First-principles data

Within HSE06 hybrid DFT, the gold indium antimonide Au₂In₂Sb (P-3m1, no. 164) is found to have a calculated energy band gap of 0.00 eV. Within DFT (PBEsol), BaRhO6I (P312) is found to have a Debye temperature ΘD from the average sound velocity of 355.2 K. Within LDA (VWN), the scandium sulfide Sc₄S (R-3m, no. 166) (at 2 GPa) is found to have an electronic density of states near the Fermi level (within about 0.2 eV) of 1.377 states/eV per atom. the hafnium aluminum silicide Hf₂AlSi₂ (Immm, no. 71) was studied in DFT (PBEsol), where its electronic density of states near the Fermi level (within about 0.2 eV) equals 0.400 states/eV per atom, its modulus of rigidity (Hill average) equals 86.58 GPa, its isotropic Young's modulus in the Voigt–Reuss–Hill (VRH) scheme equals 217.1 GPa, its νH equals 0.254, its longitudinal acoustic velocity (polycrystalline average) equals 5.427 km s⁻¹ and its transverse elastic wave velocity in the polycrystal equals 3.117 km s⁻¹. the indium gallium phosphide InGa₂P₃ (C222, no. 21) was studied in DFT (PBEsol), where its average volume per atom equals 21.8 Å³/atom. the molybdenum sulfide MoS₃ (Imma, no. 74) (biaxially strained by -2% in the (001) plane) was studied in CHGNet 0.3.0 (machine-learned potential), where its lowest q = 0 optical phonon frequency ν_opt (minus sign if imaginary) equals -256.1 cm⁻¹. Within HSE06 hybrid DFT, L21 AlCo₂Ta (uniaxial [110] strain of -2.25%, laterally clamped) is found to have a calculated energy band gap of 0.00 eV. Within MACE-MPA-0 (machine-learned potential), CsCN (Pmmn) is found to have a highest zone-center phonon frequency of the computed cell of 2119 cm⁻¹. TaRu5Si4 (P4/mmm) was studied in GAM, where its electronic density of states near the Fermi level (within about 0.2 eV) equals 0.366 states/eV per atom, its modulus of rigidity (Hill average) equals 144.3 GPa, its isotropic Young's modulus in the Voigt–Reuss–Hill (VRH) scheme equals 371.3 GPa, its elastic stiffness coefficient c11 equals 520.4 GPa, its elastic stiffness coefficient c12 equals 158.3 GPa and its elastic stiffness coefficient c13 equals 198.6 GPa. the calcium silver indium selenide CaAgInSe₃ (Cm, no. 8) was studied in MACE-MPA-0 (machine-learned potential), where its E_f equals -0.85 eV/atom. Within r2SCAN meta-GGA, Cu5Ag (F-43m) is found to have a room-temperature resistivity of 5.7 μΩ-cm. Within r2SCAN+D3(BJ)-ATM, cuprite (Cu₂O) (+1.5% shear deformation between [110] and [001]) is found to have a strain energy Es of 0.048 meV/atom and a τ of 0.081 GPa. Within SCAN+rVV10, the strontium magnesium antimonide SrMg₂Sb₂ (I4/mmm, no. 139) is found to have an average volume per atom of 28.9 Å³/atom. As measured, SrMg2Sb2 (P-3m1) has a volume of 29.96 Å³/atom (diffraction). Within r2SCAN meta-GGA, the barium gold gallium germanide BaAu₂GaGe (I-4m2, no. 119) (biaxially strained by -2.25% in the (110) plane) is found to have an average volume per atom of 22.9 Å³/atom. WRu₃Al₂ intermetallic (P4/mmm, no. 123) (biaxially strained by -2% in the (100) plane) was studied in r2SCAN meta-GGA, where its electronic density of states near the Fermi level (within about 0.2 eV) equals 0.432 states/eV per atom and its mean biaxial stress (tension positive) equals -7.692 GPa. Within DFT-LDA, HfNi₂Cu intermetallic (I-4m2, no. 119) is found to have an electronic density of states near the Fermi level (within about 0.2 eV) of 0.260 states/eV per atom and a Fermi velocity averaged over the Fermi surface of 6.031 10⁵ m/s. RuNi₅Sn₂ intermetallic (I4/mmm, no. 139) was studied in MS0, where its electronic density of states near the Fermi level (within about 0.2 eV) equals 0.433 states/eV per atom, its DOS spin polarization near EF equals -27.84 % and its largest local spin magnetic moment μ_spin equals 0.580 μB. SiSTe (P21/c) was studied in r2SCAN+D3(BJ), where its mean separation ⟨d⟩ between silicon and its 2 closest neighbors equals 2.145 Å. Within DFT (PBEsol), the magnesium lutetium aluminum oxide MgLuAlO₄ (Imma, no. 74) (+2% uniaxial deformation along [010]) (remark: without LO-TO splitting) is found to have a highest Γ-point phonon frequency of 655 cm⁻¹. Cu₂AgAl₃ intermetallic (P4/mmm, no. 123) was studied in DFT (PBEsol), where its lowest q = 0 optical phonon frequency ν_opt (minus sign if imaginary) equals 52.46 cm⁻¹. Within DFT-LDA, half-Heusler CoMnTe is found to have an electronic density of states near the Fermi level (within about 0.2 eV) of 0.422 states/eV per atom, a Fermi velocity averaged over the Fermi surface of 4.538 10⁵ m/s, a DOS spin polarization near EF of 99.98 % and a largest local spin magnetic moment μ_spin of 3.278 μB. Within HSE06 hybrid DFT, wurtzite BeS (P6₃mc, no. 186) (remark: doubtful: it includes the strain energy of another functional's geometry) is found to have an E_f of -1.17 eV/atom. Measurements on BeS (F-43m) find a formation enthalpy of -233 kJ/mol (298 K, thermochemical tables). Within HISS, Pd2Cd3 (P-3m1) (remark: without LO-TO splitting) is found to have a highest Γ-point phonon frequency of 175 cm⁻¹. Within optB88-vdW, InGa2Si (Pmmm) (on the lattice of InGa2Al) (remark: doubtful: the k-mesh, or the interpolation on it, may be too coarse) is found to have an electronic density of states near the Fermi level (within about 0.2 eV) of 0.430 states/eV per atom and a Fermi velocity averaged over the Fermi surface of 9.669 10⁵ m/s.